DFT results

Experiment gives unstrained TiPd3 (Pm-3m) a volume of 13.94 Å³/atom (diffraction).
Q: What does MEAM (force field) give for L12 TiPd₃ (-0.8% [001] uniaxial strain)?
A: The mean atomic volume is 14.9 Å³ per atom.

Task: estimate the PBEsol+D3(BJ) result for MgCdS₂ (space group P3m1).
Answer: mean atomic volume 23.0 Å³ per atom

Task: estimate the DFT-r2SCAN result for NbTa₂C₃ (space group I4/mmm).
Answer: mean atomic volume 11.2 Å³ per atom

Experiment gives CeO2 (Fm-3m) at ambient pressure a volume of 13.20 Å³/atom (diffraction).
Task: estimate the MS2 result for ceria (CeO2) (space group Fm-3m) (at 2 GPa).
Answer: mean atomic volume 13.1 Å³ per atom